GeSiO4 (space group Cmmm), +1.6% biaxial strain in the (001) plane | HSE06@PBE | computed smallest direct gap 4.830 eV
cubic SnMn3C (space group Pm-3m, no. 221), +1% biaxial strain in the (001) plane | PET-OMat-S (machine-learned potential) | energy relative to the unstrained cell 1.952 meV/atom | mean in-plane stress, positive in tension 2.475 GPa
InAlO3, sheet | PBEsol+SOC | mean electron effective mass 0.48 electron masses
orthorhombic ordered AlAs0.25Sb0.75 (space group Cmmm, no. 65) | LAK | volume 21.4 Å³ per atom
tetragonal Ba2SbI (space group P4/mmm, no. 123), +2.4% biaxial strain in the (001) plane | PBE | strain normal to the (001) plane -0.371 %
rock-salt NaBr (space group Fm-3m), at 1.5 GPa | RPBE | computed smallest direct gap 4.344 eV [expt.: NaBr (Fm-3m) at ambient pressure: band gap = 7.7 eV (single crystal)]
monoclinic ordered Sc0.8In0.2N (space group C2/m, no. 12), -1% biaxial strain in the (001) plane | PBEsol | mean electron effective mass 0.39 electron masses
trigonal AlGa2In3N6 (space group P3m1, no. 156) | GFN1-xTB (tight binding) | bulk modulus 86 GPa
ZrSSe, sheet, +2% biaxial strain in its plane | HSE06@PBE | computed band gap 1.80 eV
pyrochlore In2Ge2O7 | GLLB-SC | computed band gap 3.31 eV [expt.: In2Ge2O7 (C2/m): band gap = 4.43 eV]
ZnS (space group P6222) | rev-vdW-DF2 | volume 17.9 Å³ per atom [expt.: ZnS (4-layer polytype, P63mc): volume = 19.81 Å³/atom (diffraction)]
rhombohedral V3Zr2N5 (space group R-3m, no. 166), -2.25% uniaxial strain along [0001], other dimensions held | PBE (remark: doubtful) | largest spin moment on one atom 0.000 μB
cubic BiCs3 (space group Fm-3m, no. 225), at 2 GPa | PBEsol | lattice constant a 8.781 Å | density 5.961 g/cm³ | mean distance to the nearest neighbour 3.802 Å | mean distance from the Bi site to its 8 nearest neighbours 3.802 Å [expt.: BiCs3 (cubic, Fd-3m) at ambient pressure: density = 5.01 g/cm³ (calculated density)]
monoclinic Sr3Si2As4 (space group C2/c, no. 15) | PBEsol+D3 | mean electron effective mass 0.39 electron masses
rhombohedral Nb3Ta4C7 (space group R3m, no. 160), -1% biaxial strain in the (0001) plane | PBEsol | strain normal to the (0001) plane 0.731 %
HfZrTiN3 (space group P3m1), -1.6% biaxial strain in the (0001) plane | MACE-MPA-0 (machine-learned potential) | volume 11.0 Å³ per atom
CsCl-type HgLi | PBE | formation energy -0.39 eV per atom [expt.: formation enthalpy = -88 kJ/mol]
tetragonal Ag2KPS4 (space group I-42m, no. 121), +3% biaxial strain in the (100) plane | PBEsol | energy relative to the unstrained cell 4.997 meV/atom | mean in-plane stress, positive in tension 1.217 GPa
tetragonal NiMgPCl (space group I-4m2, no. 119) | PBE | density 3.461 g/cm³ | mean distance to the nearest neighbour 2.427 Å | lattice constant a 4.849 Å | lattice constant c 12.20 Å | mean distance from the Ni site to its 5 nearest neighbours 2.490 Å
LiNiZr2F11 (space group C2/m) | PBE+U | formation energy -3.65 eV per atom
tetragonal HfGeO4 (space group I41/a, no. 88) | r2SCAN | volume 10.3 Å³ per atom [expt.: volume = 10.34 Å³/atom (diffraction)]
BiSb3S2Te4 (space group Cm), +0.8% uniaxial strain along [100] | PBE+D3(BJ) | lattice constant a 19.68 Å | lattice constant b 4.166 Å | lattice constant c 7.200 Å | density 6.521 g/cm³ | mean distance to the nearest neighbour 2.890 Å | shortest distance from Bi to its first shell of neighbours 3.022 Å
hexagonal Li8GeO6 (space group P63cm, no. 185), -1% uniaxial strain along [1-100] | PBEsol | mean transverse strain 0.238 %
tetragonal SiO2 (space group I4/mmm, no. 139) | PBEsol | lattice constant a 8.977 Å | lattice constant c 5.255 Å | density 1.885 g/cm³ | mean distance to the nearest neighbour 1.610 Å [expt.: SiO2 (amorphous): density = 2.27 g/cm³ (300 K)]